Computed values

Fe2CoNiB2 in Fmm2 / SCAN / density of states within about 0.2 eV of the Fermi energy 0.540 states/eV per atom / degree of spin polarisation around E<sub>F</sub> -41.25 % / maximum atom-resolved spin moment 2.238 μ_B
Ba3GeO5 in I4/mcm, +1.5% biaxial strain in the (001) plane / PBE / energy relative to the unstrained structure 1.955 meV/atom / avg. in-plane stress (+ = tension) 1.240 GPa
orthorhombic Sr<sub>4</sub>Co<sub>5</sub>As<sub>5</sub> in Cmcm, no. 63 / PBE / volume 20.3 A^3/atom
orthorhombic TaMo<sub>3</sub>S<sub>8</sub> in Imm2, no. 44, uniaxial strain ∥ [001]: +0.5% / vdW-DF / volume 20.2 A^3/atom
tetragonal rutile tin dioxide / LDA / theoretical density 7.032 g/cm³ / mean nearest-neighbour distance 2.045 Å / unit cell dimension a 4.724 Å / c 3.190 Å / ⟨d<sub>NN</sub>⟩ (Sn site, 4-fold coordination) 2.050 Å; vs lab value: density = 7 g/cm³ (288 to 298 K), a = 4.74 Å
monoclinic AgCrS<sub>2</sub> (silver chromium disulfide) in C2/m, no. 12, (001) biaxial strain, ε = +2.4% / AM05 / calculated bandgap energy 0.29 eV
tetragonal NaAuSe in P4/nmm, no. 129 / LAK (remark: doubtful: the cell isn't fully relaxed) / volume 22.4 A^3/atom
InGaTe<sub>2</sub>, freestanding sheet / r2SCAN+SOC / average in-plane Young's modulus Y<sub>2D</sub> 51.75 N/m
Sn2S3Te in C2, at 1.5 GPa / r2SCAN / unit cell dimension a 11.83 Å / length of lattice vector b 5.659 Å / c 5.790 Å / theoretical density 4.386 g/cm³ / mean nearest-neighbour distance 2.466 Å / smallest first-neighbour distance of sulfur 2.414 Å
MoTaSi2 in Pmm2, at 2.5 GPa / PBEsol / density of states within about 0.4 eV of the Fermi energy 0.551 states/eV per atom
rhombohedral VAlO<sub>3</sub> in R32, no. 155 / MACE-MPA-0 (machine-learned potential) / c<sub>44</sub> 80.38 GPa
NaCl-type strontium telluride, (111) biaxial strain, ε = -1.2% / CHGNet 0.3.0 (machine-learned potential) / volume 37.3 A^3/atom
monoclinic Pt<sub>3</sub>Ir<sub>5</sub>Si<sub>8</sub> in Cm, no. 8 / PBE / density of states within about 0.4 eV of the Fermi energy 0.181 states/eV per atom
tetragonal LaScGe in I4/mmm, no. 139 / PBE / density of states within about 0.2 eV of the Fermi energy 1.342 states/eV per atom
rhombohedral TiHfCN in R3m, no. 160, shear strain of +0.75% between the [1-100] and [0001] directions / PBEsol / calculated bandgap energy 0.00 eV
tetragonal MgSn<sub>3</sub>O<sub>4</sub> in P4mm, no. 99 / LDA / calculated bandgap energy 1.00 eV
SnPb2Ge3 in I-4m2, +1.5% biaxial strain in the (001) plane, other dimensions held / PBE / calculated bandgap energy 0.00 eV
rhombohedral GaSc<sub>3</sub>O<sub>6</sub> in R3, no. 146, (0001) biaxial strain, ε = +1% / HSE06 / calculated smallest valence-to-conduction band gap at the same k-point 6.148 eV
zinc-blende gallium arsenide in F-43m, no. 216 / PBE / volume 23.7 A^3/atom; vs lab value: volume = 22.59 Å³/atom (diffraction)
InGaSe<sub>3</sub>, freestanding sheet, uniaxially strained in-plane by +2%, normal to a shortest lattice vector, remaining dimensions unchanged / PBEsol (remark: doubtful) / ionization potential (IP) 6.10 eV
hexagonal BaMnO<sub>3</sub> (barium manganite) in P6<sub>3</sub>mc, no. 186, (0001) biaxial strain, ε = +1.5% / SCAN / total magnetic moment per atom 0.60 μB/atom
monoclinic CaMgZn<sub>4</sub>As<sub>4</sub> in P2/m, no. 10, shear strain of +0.75% between the [100] and [010] directions / PET-MAD-S 1.6+D3(BJ) (machine-learned potential) / minimum optical phonon frequency ω<sub>min</sub> at the Γ point (imaginary modes negative) 64.19 cm-1
cubic K<sub>2</sub>PdF<sub>6</sub> (potassium hexafluoropalladate(IV)) in Fm-3m, no. 225 / HSE06@PBE / calculated bandgap energy 4.42 eV
Pb2ZrTiO6 in P4/mmm, at 3 GPa / PBE / calculated bandgap energy 1.68 eV
trigonal Y<sub>2</sub>Sc<sub>3</sub>AlN<sub>6</sub> in P3m1, no. 156, (0001) biaxial strain, ε = +0.5% / LDA / unit cell dimension a 3.211 Å / c 15.53 Å / theoretical density 5.076 g/cm³ / mean nearest-neighbour distance 2.244 Å / smallest first-neighbour distance of nitrogen 2.150 Å / longest N–neighbour distance in the first coordination sphere 2.351 Å
rhombohedral InGa<sub>2</sub>AlAs<sub>4</sub> in R3m, no. 160, uniaxial strain ∥ [0001]: -2% / PET-MAD-S 1.6 (machine-learned potential) / energy relative to the unstrained structure 3.546 meV/atom / applied uniaxial stress (σ > 0 for tension) -2.365 GPa
MgSn4O5 in R3m, on the lattice of MgZn4O5 / PBE / mean nearest-neighbour distance 2.049 Å / ⟨d<sub>NN</sub>⟩ (Sn site, 4-fold coordination) 2.179 Å
orthorhombic Ni<sub>3</sub>Cu<sub>3</sub>Sn<sub>2</sub> in Pmm2, no. 25 / PBE / unit cell dimension a 4.308 Å / length of lattice vector b 5.429 Å / c 4.680 Å / theoretical density 9.164 g/cm³ / mean nearest-neighbour distance 2.613 Å / smallest first-neighbour distance of copper 2.552 Å
trigonal SnSi<sub>11</sub> in P3m1, no. 156, (0001) biaxial strain, ε = -2.25% / PET-OMat-S (machine-learned potential) / energy relative to the unstrained structure 12.82 meV/atom / avg. in-plane stress (+ = tension) -4.462 GPa
alpha-PbO in P4/nmm / PBE0@PBE / calculated bandgap energy 2.70 eV; vs lab value: band gap = 1.9 eV (tetragonal alpha-PbO, optical measurement)
tetragonal MnFeO<sub>2</sub> in I4<sub>1</sub>/amd, no. 141 / r2SCAN+rVV10 / density of states within about 0.2 eV of the Fermi energy 0.479 states/eV per atom / degree of spin polarisation around E<sub>F</sub> -72.89 % / maximum atom-resolved spin moment 4.449 μ_B
hexagonal close-packed ruthenium, (11-20) biaxial strain, ε = -3.6% / MACE-MPA-0 (machine-learned potential) (remark: without LO-TO splitting) / highest optical phonon frequency at Γ 286 cm-1